With the bands' velocities (r2SCAN, with PBEsol's spin-orbit correction), we obtain for B$_2$MoTa in Amm2 a plasma energy in r2SCAN, with any correction for spin-orbit coupling of 5.91 eV.

Experimentally, BaO9Si3Zr (P-6c2) has a static permittivity of 7.68 (polycrystal, microwave resonance). With DFT (r2SCAN), we obtain for bazirite (BaO$_9$Si$_3$Zr) a static dielectric constant of 8.9.

Calculations on CsV3O6(SeO3)2 in P63 with r2SCAN+U yield a shear modulus of 24 GPa and a Young's modulus of 59 GPa.

With DFT (r2SCAN), we obtain for CuScSrTe$_3$ in Cmcm an electron-phonon coupling λ with 0.05 holes per atom in r2SCAN of 0.184, a logarithmic mean energy of the phonons that couple with 0.05 holes per atom in r2SCAN of 9.2 meV, a superconducting temperature by anisotropic theory with 0.05 holes per atom in r2SCAN of 0.0 K and a superconducting temperature with 0.05 holes per atom in r2SCAN of 0.0 K.

With r2SCAN+rVV10, we obtain for KNb$_5$Te$_8$ in C2/m a net magnetic moment of 0.00 μB per atom.

Calculations on Sc$_2$SiTe in P6$_3$/mmc with DFT (r2SCAN) yield a density of 4.40 g/cm³, an energy above competing phases of 26 meV/atom, a cohesive energy of 4.84 eV/atom and a states at Fermi level of 0.17 per eV per atom.

Calculations on Br$_2$F$_2$Ge in C2/c with strained cells' stresses (r2SCAN+rVV10) yield a longitudinal modulus, as AMSET was given it of 16 GPa.

Calculations on AsSe$_2$Te in P1 with DD-RSH-CAM with spin-orbit coupling yield a computed band gap of 3.46 eV.